Computed values

Crystal  Symmetry  System  experiment  Functional  Remark  Maximum zone-center phonon frequency (no LO-TO splitting) [cm-1]
cubic MnCrNb2  Fm-3m  -  -  MACE-MPA-0 (machine-learned potential)  without LO-TO splitting  264
Pb2SnSe3  Immm  -  -  r2SCAN  without LO-TO splitting  130
tetragonal SnAlMg2  I4/mmm  -  -  HSE06  without LO-TO splitting  242
orthorhombic calcium orthostannate  Pnma  -  -  r2SCAN  without LO-TO splitting  682
rhombohedral ordered In0.75Ga0.25P0.25Sb0.75  R3m  -  -  PBEsol  without LO-TO splitting  296
AgCo2Al3  P4/mmm  -  -  HSE06  without LO-TO splitting  415
tetragonal ordered Ca0.25Sr0.75S  P4/mmm  -  -  HSE06  without LO-TO splitting  281
rhombohedral ordered HgS0.25Se0.25Te0.5  R3m  -  -  Stillinger-Weber (force field)  without LO-TO splitting  324
tetragonal SnIn2MgAs4  I-42m  external pressure of 0.5 GPa  -  MACE-MPA-0+D3(BJ) (machine-learned potential)  without LO-TO splitting  310
orthorhombic Pb2MgSSe2  Cmc2_1  -  -  r2SCAN  without LO-TO splitting  298
rhombohedral BiZr2NaTe2  R-3m  external pressure of 1.5 GPa  -  r2SCAN  without LO-TO splitting  197
hexagonal NbWS2Se2  P-6m2  -  -  r²SCAN+D3(BJ)  without LO-TO splitting  418
monoclinic ordered In0.75Al0.25Bi  Pm  -  -  MACE-MPA-0 (machine-learned potential)  without LO-TO splitting  239
cubic Ca3GeO5  P-43m  same cell size and shape as Sr3GeO5  -  PBEsol  without LO-TO splitting  673
orthorhombic InTi3B4  Pmmm  -  -  HSE06  without LO-TO splitting  905
Sr3S2Se  P-3m1  -  -  r2SCAN  without LO-TO splitting  259
orthorhombic AlGaBSb3  C222_1  -  -  PBEsol  without LO-TO splitting  533
hexagonal ordered Hf0.5Zr0.5B2  P6/mmm  -  -  PET-OMAD-S (machine-learned potential)  without LO-TO splitting  750
Rb2CdGeSe4  I-42m  -  -  r2SCAN  without LO-TO splitting  271
rhombohedral antimony(III) telluride  -  applied [1-100]–[11-20] shear of +1.2%  unstrained Sb2Te3 (rhombohedral, R-3m): highest zone-centre phonon = 165 cm⁻¹ (Raman spectroscopy)  r²SCAN+D3(BJ)  without LO-TO splitting  174
orthorhombic scandium digermanide  Cmcm  +3.6% axial strain in the [001] direction  -  HISS  without LO-TO splitting  276
cubic SnFe2Mn  Fm-3m  -  -  r2SCAN  not the ground state; doubtful; without LO-TO splitting  253
cubic AgY2Mg  Fm-3m  -  -  PET-OMat-S (machine-learned potential)  without LO-TO splitting  221
beta-NbNO  -  -  -  PBEsol  without LO-TO splitting  795
rhombohedral La4Ba2SO7  R3m  biaxially strained by +1.5% in the (0001) plane  -  PBEsol  without LO-TO splitting  445
zinc-blende gallium(III) arsenide  F-43m  +2.4% axial strain in the [111] direction  unstrained GaAs (F-43m): highest zone-centre phonon = 269.1 cm⁻¹ (polycrystal, 295 K, micro-Raman)  SG4  without LO-TO splitting  262
rhombohedral VHf2C2  R-3m  -  -  PET-OMat-S (machine-learned potential)  without LO-TO splitting  650
tetragonal GaHCl  I4/mmm  -  -  r2SCAN  without LO-TO splitting  4391
trigonal Hf2WS5Te  P3m1  -  -  rVV10  without LO-TO splitting  389
TaWV2Ge2  P4mm  -  -  PBEsol  without LO-TO splitting  327
tetragonal InPd6Ta  P4/mmm  -  -  PET-OMat-S (machine-learned potential)  without LO-TO splitting  207
orthorhombic ordered Hf0.5Ti0.5Ge2  Amm2  (001)-plane biaxial strain: +2.4%, cell clamped out of plane  -  PBEsol  without LO-TO splitting  230